AgCu₃Al₁₂ (space group Fmmm) | HISS | density of states within about 0.4 eV of the Fermi level: 0.236 states/eV per atom
Ta₈Zn (space group I4/mmm), Oᵢ⁰ center, supercell size: 27 atoms | r²SCAN | density of states within about 0.4 eV of the Fermi level: 0.807 states/eV per atom
Sr₅Ca₂ (space group C2/m) | PBEsol | bulk modulus: 14 GPa
chalcopyrite AgAlS₂, Sb(S) center, 1 out of 16 | r²SCAN | net spin moment of the cell: 0.998 μB | largest spin moment on one atom: 0.253 μB
TlAlPo₂(101) surface (space group I4/mcm), 5.4 Å thin film | PET-MAD-S 1.6 (machine-learned potential) | surface energy: 0.17 J/m²
Ca₂HfPt₄Ga₃ (space group P-4m2), Cᵢ⁰ center, 30-atom cell, μi = μi(pure element) | PBEsol | defect formation energy: 1.29 eV
CoPt3 (space group P-6m2), Mn substituting for Co, 1 in 9 | PBEsol | lattice constant a: 2.714 Å | lattice constant c: 8.924 Å | mean distance from the doped site to its 12 nearest neighbours: 2.680 Å | change in volume per atom: 0.357 %
Ag₂GeSSe₂(010) surface (space group Cmc2₁), 10.7 Å thin film | mTASK | theoretical smallest direct gap: 1.584 eV
wurtzite CdSe(10-10) surface (space group P6₃mc), 3.7 Å thin film | vdW-DF2 | ionization potential: 5.79 eV [experiment: CdSe (wurtzite, P63mc): ionisation energy 6.62 eV (photothreshold)]
SnZnTe2 (space group P63mc), sheet, 1 layer | HISS | theoretical band gap: 1.70 eV
PdCu8 (space group I4/mmm), (100) surface, 11.5 Å film | HISS (remark: doubtful) | work function: 4.36 eV
ScAgZn₂ (space group F-43m), V(Sc)⁰ center, 32-atom cell, μi = μi(pure element) | r²SCAN | defect formation energy: 0.80 eV
orthorhombic CuGeO₃ | optB88-vdW (remark: not the ground state) | largest spin moment on one atom: 0.001 μB
NbW₃ (space group Fm-3m) | LAK | density of states within about 0.4 eV of the Fermi level: 0.381 states/eV per atom
Ni₂PTe₂ (space group P6₃/mmc), two-dimensional (2D) nanosheet, 2L | LDA | theoretical band gap: 0.00 eV
YSc₆InN₈ (space group C2/m), O(N) center (next to 4 Sc and 2 Y), 1 out of 16 | PBEsol | substitution energy: -3.16 eV
α-CsReO4 (space group I41/amd), (001) surface, 7.3 Å film | PBEsol | surface energy: 0.12 J/m²
La2Zn4Al3Si (space group C222) | PBEsol | density of states within about 0.4 eV of the Fermi level: 0.282 states/eV per atom
Ti₂Se(100) surface (space group C2/m), 13.7 Å thin film | r²SCAN | work function: 4.14 eV
NbPt3Al2 (space group P4/mmm), (101) surface, 8.2 Å film | r²SCAN | density of states within about 0.2 eV of the Fermi level: 0.419 states/eV per atom
NbZn₃ (space group P-6m2) | r²SCAN | volume: 15.4 Å³ per atom [experiment: NbZn3 (Pm-3m): volume 15.22 Å³/atom (diffraction)]
TlHBr2, (100) film, about 7 Å thick (on the ordered crystal's own axes), with I for the outermost Br | PBEsol | height between the outermost atoms: 6.891 Å | distance from a replaced site to the nearest atom of the rest of the film: 1.750 Å
KRbNbBr₂I₄ (space group C2) | r²SCAN | density: 4.236 g/cm³ | mean distance to the nearest neighbour: 2.895 Å | lattice constant a: 10.39 Å | lattice constant b: 11.76 Å | lattice constant c: 7.674 Å | β of the conventional cell: 132.3 °
CoNi₄Cu₃ (space group P2/m) | EV93 | density of states within about 0.4 eV of the Fermi level: 1.158 states/eV per atom | spin polarisation near the Fermi level: -53.42 % | largest spin moment on one atom: 1.783 μB
MgY₃Ir₂(101) surface (space group P4/mmm), 9.9 Å thin film | HSE03 | theoretical band gap: 0.00 eV
Fe₂CoSn₃ (space group Cmmm) | optPBE-vdW | density of states within about 0.4 eV of the Fermi level: 1.041 states/eV per atom | spin polarisation near the Fermi level: -44.58 % | largest spin moment on one atom: 1.693 μB
HfTiZr₄Ga₄ (space group P4/m) | HSE06 | net moment: 0.42 μB per atom
TaVCo (space group P4/nbm) | MACE-MPA-0 (machine-learned potential) | energy of formation: -0.14 eV per atom
HfZrS₃Te (space group P2/m), Nb(Hf) center (4-fold site), 1 out of 4 | r2SCAN+D3(BJ)-ATM | theoretical gap between filled and empty levels: 0.000 eV
TaRhP(001) surface (space group Pnma), 7.1 Å thin film | HSE06 (remark: doubtful: it includes the strain energy of another functional's geometry) | surface energy: 2.39 J/m²
Y2PtAl (space group P4/mmm) | PBEsol | lowest optical phonon at the zone centre (negative if imaginary): 79.30 cm⁻¹
Hf₅Te₈ (space group C2/m) | r²SCAN | volume: 28.8 Å³ per atom